Computed values

According to GFN1-xTB (tight binding), diamond-cubic Ge (space group Fd-3m) has a H_V (empirical estimate) of 5.016 GPa, a polycrystalline longitudinal sound velocity of 4.794 km/s, an isotropic aggregate V_S of 2.592 km/s and an elastic Debye temperature θ_D of 297.0 K. Measurements on it find a Knoop hardness of 780 kgf/mm² (diamond, 300 K), a longitudinal speed of sound of 5.18 km/s (293 K), a transverse speed of sound of 3.1 km/s (293 K) and a Debye temperature of 360 K (approximate value). At the r2SCAN level, Ge₅C₃ (space group P4̄3m) shows a H_V (empirical estimate) of 16.23 GPa, a polycrystalline longitudinal sound velocity of 6.978 km/s, an isotropic aggregate V_S of 4.322 km/s and an elastic Debye temperature θ_D of 583.2 K. According to SevenNet-0 (machine-learned potential), zinc-blende SnC has a H_V (empirical estimate) of 11.09 GPa, a polycrystalline longitudinal sound velocity of 6.216 km/s, an isotropic aggregate V_S of 3.336 km/s and an elastic Debye temperature θ_D of 436.1 K. At the PET-OMAD-S (machine-learned potential) level, zinc-blende GaN (space group F4̄3m) shows a H_V (empirical estimate) of 15.10 GPa, a polycrystalline longitudinal sound velocity of 7.156 km/s, an isotropic aggregate V_S of 4.046 km/s and an elastic Debye temperature θ_D of 595.6 K. Experiment gives it a Knoop hardness of 1830 kgf/mm², or 17.95 GPa (zincblende). Experiment gives GaN (P63mc) a longitudinal speed of sound of 7.799 km/s (single crystal, average of measured single-crystal elastic constants), a transverse speed of sound of 4.444 km/s (single crystal, average of measured single-crystal elastic constants) and a Debye temperature of 600 K (298 K). According to PBE, alpha-Sn (space group Fd-3m) has a H_V (empirical estimate) of 3.095 GPa, a polycrystalline longitudinal sound velocity of 3.433 km/s, an isotropic aggregate V_S of 1.957 km/s and an elastic Debye temperature θ_D of 194.6 K. In the lab, Sn (Fd-3m) shows a Debye temperature of 210 K (gray, calorimetric, low-temperature limit). In the lab, Sn (I41/amd) shows a Vickers hardness of 5 kgf/mm², a longitudinal speed of sound of 3.32 km/s (293 K, isotropic solid) and a transverse speed of sound of 1.67 km/s (polycrystal, 295 K). According to PET-OMAD-S+D3(BJ) (machine-learned potential), 3C-AlN has a H_V (empirical estimate) of 17.43 GPa, a polycrystalline longitudinal sound velocity of 10.37 km/s, an isotropic aggregate V_S of 5.913 km/s and an elastic Debye temperature θ_D of 899.0 K. Experiment gives AlN (P63mc) a Vickers hardness of 1180 kgf/mm² (ceramic, 298 K, conventionally sintered bulk, micro Vickers indentation), a longitudinal speed of sound of 10570 m/s, or 10.57 km/s and a transverse speed of sound of 6280 m/s, or 6.28 km/s (ceramic). Experiment gives AlN (wurtzite, P63mc) a Debye temperature of 1150 K. According to PBE, ordered In₀.₇₅Ga₀.₂₅Sb (space group P4̄3m) (remark: doubtful) has a H_V (empirical estimate) of 2.673 GPa, a polycrystalline longitudinal sound velocity of 3.428 km/s, an isotropic aggregate V_S of 1.828 km/s and an elastic Debye temperature θ_D of 185.3 K. According to r2SCAN, zinc-blende InSb (space group F-43m) has a H_V (empirical estimate) of 3.411 GPa, a polycrystalline longitudinal sound velocity of 3.644 km/s, an isotropic aggregate V_S of 2.013 km/s and an elastic Debye temperature θ_D of 203.7 K. Measurements on it find a Knoop hardness of 223 kgf/mm² (zincblende, 300 K), a longitudinal speed of sound of 3.7 km/s, a transverse speed of sound of 1.91 km/s (293 K) and a Debye temperature of 203 K. According to PET-MAD-S 1.6 (machine-learned potential), ordered InSb₀.₇₅As₀.₂₅ (space group P4̄3m) has a H_V (empirical estimate) of 3.093 GPa, a polycrystalline longitudinal sound velocity of 3.607 km/s, an isotropic aggregate V_S of 1.910 km/s and an elastic Debye temperature θ_D of 197.6 K. According to r2SCAN, Al4N3P (space group P-43m) has a H_V (empirical estimate) of 14.55 GPa, a polycrystalline longitudinal sound velocity of 9.880 km/s, an isotropic aggregate V_S of 5.686 km/s and an elastic Debye temperature θ_D of 807.8 K. According to GFN1-xTB (tight binding), luzonite-type In₀.₂₅Ga₀.₇₅As has a H_V (empirical estimate) of 3.583 GPa, a polycrystalline longitudinal sound velocity of 4.173 km/s, an isotropic aggregate V_S of 2.112 km/s and an elastic Debye temperature θ_D of 243.2 K. According to MACE-MPA-0 (machine-learned potential), ordered Sn₀.₁₂₅Ge₀.₈₇₅ (space group P4̄3m) has a H_V (empirical estimate) of 4.923 GPa, a polycrystalline longitudinal sound velocity of 4.528 km/s, an isotropic aggregate V_S of 2.486 km/s and an elastic Debye temperature θ_D of 283.4 K.